thallium barium tantalum oxide TlBa2Ta3O10 (P4/mmm); r²SCAN; DOS effective mass of electrons mde 0.86 m₀; lightest principal electron mass 0.30 m₀; interband spacing to the next-higher band at the electron band edge 0.67 eV; hole density-of-states effective mass 5.39 m₀; hole effective mass in the lightest direction 1.39 m₀; maximum eigenvalue of the hole effective-mass tensor 22.16 m₀
intermetallic KBi (Pmma), wavelength: 1550, thickness: 10; r2SCAN, from the optical spectrum; Drude plasma frequency 2.90 eV
KLi2(CO3)F (P6322); HSE06+D3; computed band gap 6.48 eV
barium hydride iodide (P-6m2); r2SCAN+rVV10; net spin moment 0.00 Bohr magnetons per atom
potassium thallium selenide KTlSe (P4/nmm); r²SCAN; net spin moment 0.00 Bohr magnetons per atom
sodium lithium zinc chloride NaLi3Zn2Cl8 (P1); r2SCAN+rVV10; static relative permittivity 4.4
lithium gold telluride LiAuTe (F-43m); r2SCAN+rVV10; volume per atom 22.0 Å³ per atom
As1 Pd1 Se1 (C2/c); r2SCAN+rVV10; ΔHf -0.34 eV per atom
cesium rubidium selenide CsRbSe (P4/nmm); GGA-PBEsol; ΔHf -1.05 eV per atom
yttrium silver sulfide YAgS2 (P21/c); r²SCAN; static relative permittivity 17.6
LiTlTe (F-43m); derived from perturbation theory for the dielectric response (r2SCAN); maximum refractive index n over all polarization directions 3.71; average transverse effective charge of thallium 2.53 e
GeSeS (Pmmn); r2SCAN+rVV10; ΔHf -0.31 eV per atom
intermetallic ScOsIr6 (Fm-3m); GGA-PBEsol; ρ_calc 20.16 g cm⁻³; total DOS at the Fermi energy 0.75 per eV per atom
silver thiophosphate (Cm); DD-r2SCANH with spin-orbit coupling; computed band gap 2.49 eV; vs experiment: Ag3PS4 (Pmn21): band gap = 2.43 eV (powder, diffuse reflectance)
Br4 Nb1 O2 W1 (Cm); r2SCAN+rVV10; ΔHf -1.49 eV per atom
potassium mercury oxide K2HgO2 (I4/mmm); r²SCAN; ΔHf -1.21 eV per atom